DFT results

r²SCAN+rVV10 run on triclinic As4Ge3MgNi in P-1, triclinic finished: heat of formation = -0.2 eV per atom
DFT (r2SCAN) run on rhombohedral HgRhYZn3 in R3m, rhombohedral finished: G = 51 GPa, Young's modulus E = 132 GPa
DFT (r2SCAN) run on CaCl2 in Pbca finished: compression modulus = 37 GPa
r²SCAN+rVV10 run on CrP2N5 in C2/c finished: crystal density = 2.85 g/cc, formation energy with respect to competing phases = 313 meV per atom, energy of cohesion = 4.59 eV per atom, total DOS at the Fermi energy = 0.08 per eV per atom
r²SCAN+U, by a search for non-collinear orders run on CsFeO2 in Cmce finished: M_tot (noncollinear) = 0.00 μB per formula unit
hybrid DFT (HSE06) run on rhombohedral N3O9Tl in R-3c, rhombohedral finished: magnetic moment per atom = 0.0 μB per atom
DFT (r2SCAN) run on orthorhombic O4OsSc in P2_12_12, orthorhombic finished: maximum altermagnetic spin splitting = 0.26 eV, average altermagnetic spin splitting = 0.049 eV, stabilization energy of the best altermagnetic state over the best non-altermagnetic state = 0.7 meV per magnetic atom
r²SCAN+rVV10 run on monoclinic CrMn2S6Sb in C2/c, monoclinic finished: crystal density = 3.85 g/cc, formation energy with respect to competing phases = 44 meV per atom, energy of cohesion = 3.97 eV per atom, total DOS at the Fermi energy = 0.10 per eV per atom
r²SCAN+U run on rhombohedral Br3Cl3Cr2 in R32, rhombohedral finished: maximum on-site magnetic moment = 2.86 μB, magnetization = 0.37 T, energy by which FM order is favored over the best competing order = 7 meV per magnetic atom
r²SCAN+rVV10 run on tetragonal CuGaS4Zn2 in I-4, tetragonal, spin polarisation off finished: average volume per atom = 19 A^3/atom; vs measured: CuGaS4Zn2 (I-42m): volume 19.03 Å³/atom (299 K, diffraction)
DFT (PBEsol) run on tetragonal B4Mn4TaW2 in I4/mmm, tetragonal finished: compression modulus = 305 GPa
DFT (r2SCAN) run on tetragonal AuMoN in P4mm, tetragonal finished: crystal density = 12.54 g/cc, formation energy with respect to competing phases = 104 meV per atom, energy of cohesion = 4.87 eV per atom, total DOS at the Fermi energy = 0.36 per eV per atom
the RPA on the volume (on r²SCAN's orbitals) run on orthorhombic AgCsI2 in Cmc2_1, orthorhombic finished: volume in the random-phase approximation = 40.13 A^3/atom
PBEsol+DMFT at 600 K with a fixed double counting run on orthorhombic CNbV2 in Cmcm, orthorhombic finished: minimum of the magnetic-ion character at the VBM and at the CBM (DMFT, 0 if gapless or if the gap is set by a wide band) = 0.00 %
r²SCAN+rVV10 run on orthorhombic AgP3Ru2 in Pmn2_1, orthorhombic finished: average volume per atom = 15 A^3/atom
r²SCAN+rVV10 run on monoclinic AlBiGe in Pm, monoclinic finished: average volume per atom = 25 A^3/atom
r²SCAN+rVV10 run on orthorhombic CoMn3P3 in Cmc2_1, orthorhombic finished: average volume per atom = 13 A^3/atom
a study of an altermagnet's splitting in HSE06 (with r²SCAN's k-mesh correction) run on NaRuO2F2 in P-421c (remark: from a coarse k-mesh) finished: mean altermagnetic spin-splitting energy calculated with the HSE06 hybrid functional = 0.143 eV
vdW-DF-cx run on cubic gallium selenide in Pa-3, cubic finished: heat of formation = -0.4 eV per atom; vs measured: GaSe (phase not stated): formation enthalpy -146.4 kJ/mol (298 K)
DFT (r2SCAN) run on tetragonal MnTi4 in I4/m, tetragonal finished: G = 46 GPa, Young's modulus E = 125 GPa
DFT (r2SCAN) run on Ni2BeB3 in P63/mmc finished: average volume per atom = 7 A^3/atom
the RPA on the volume (on r²SCAN's orbitals) run on monoclinic CaTe4Y2 in P2/m, monoclinic finished: volume in the random-phase approximation = 34.01 A^3/atom
hybrid DFT (HSE06) run on triclinic BiO4Ru in P-1, triclinic finished: average volume per atom = 15 A^3/atom
r²SCAN+U+rVV10 run on monoclinic Cl6Fe2Ni in P2/m, monoclinic finished: magnetic moment per atom = 0.0 μB per atom
r²SCAN+U run on hexagonal GeMnO5Sr in P6_3/mmc, hexagonal finished: heat of formation = -2.2 eV per atom
r²SCAN+U+rVV10 run on monoclinic Cl6CuFe2 in Cc, monoclinic finished: calculated E_g = 0.6 eV
r²SCAN+rVV10 run on MgCoTe3 in P21 finished: average volume per atom = 26 A^3/atom
DFT (r2SCAN) run on pyrite-type N2Si finished: G = 369 GPa, Young's modulus E = 820 GPa
r²SCAN+rVV10 run on VPt2Sb3 in R-3 (remark: the magnetic order is undecided) finished: maximum on-site magnetic moment = 2.60 μB, magnetization = 0.28 T, absolute value of the spin polarization at E_F = 23 %, energy by which FM order is favored over the best competing order = -1 meV per magnetic atom
r²SCAN+U run on rhombohedral Cl6NiV in R3, rhombohedral finished: crystal density = 2.80 g/cc, formation energy with respect to competing phases = 18 meV per atom
r²SCAN+U run on orthorhombic NbO5Ti2 in Pmn2_1, orthorhombic finished: calculated smallest valence-to-conduction band separation at the same k-point = 0.97 eV
PBEsol+DMFT at 600 K with a fixed double counting run on orthorhombic CCr6Ga3N2 in Cmcm, orthorhombic finished: minimum of the magnetic-ion character at the VBM and at the CBM (DMFT, 0 if gapless or if the gap is set by a wide band) = 0.00 %